First-principles data

According to PBEsol, Al3Co3Ti2 in R3m has a magnetic moment of 0.54 μB per atom. At the PBE level, a (100) surface slab of InSb (approximately 12 Å thick) shows a density of states within about 0.2 eV of the Fermi level of 0.402 states/eV per atom. According to PBE, a (010) slab of CoNiPt in Imm2 (7.3 Å thick) has a density of states within about 0.2 eV of the Fermi level of 1.397 states/eV per atom, a spin polarisation near the Fermi level of -75.33 % and a largest spin moment on one atom of 2.049 μB. At the PBE0@PBE level, As_O (site 1 of 5) in In2O5P in P-1 (1/20 substitution) shows a calculated gap between filled and empty levels of 1.479 eV, a net spin moment of the cell of 0.994 μB and a largest spin moment on one atom of 0.247 μB. According to PET-OMat-S (machine-learned potential), a (110) slab of Ni3Sb2Sn2 in C2/m (11.4 Å thick) has a surface energy of 0.84 J/m². According to GLLB-SC, a two-dimensional structure of 2H-GaS (1-layer-thick film) has a hole mass (harmonic mean over directions) of 4.091 m_e. According to PBE, CsCl-type CoSi has a density of states within about 0.4 eV of the Fermi level of 0.651 states/eV per atom, a spin polarisation near the Fermi level of -37.63 % and a largest spin moment on one atom of 0.557 μB. At the optB88-vdW level, O_N (next to 4 Ga) in AlGa2N3 in P3m1 (biaxially strained by +4.5% in the (0001) plane ({111} in cubic notation), substituted fraction 1/12) shows a calculated widest gap near the Fermi level of 1.525 eV and a calculated gap between filled and empty levels of 0.000 eV. In experiments on AlGa2N3 (alloy, P63mc), the band gap is 4.09 eV (film, photoluminescence peak). According to optB88-vdW, a two-dimensional structure of HfS4Zr in P2/m (1-layer-thick film) has an electron affinity of 5.36 eV. According to PBEsol, Fe substituting for Ru in ThRu2 in I41/amd (under +1% of biaxial strain in the (001) plane, 1 in 16) has a lattice constant a of 5.406 Å, a lattice constant c of 7.395 Å, a mean distance from the doped site to its 6 nearest neighbours of 2.586 Å and a change in volume per atom of -0.569 %. At the SevenNet-0 (machine-learned potential) level, the (100) surface of monoclinic GaAlO3 in C2/m (5.8 Å film) shows a surface energy of 0.56 J/m². According to PBE, a (100) slab of N6Sc5Y in C2/m (9.7 Å thick) has an electron affinity of 2.97 eV.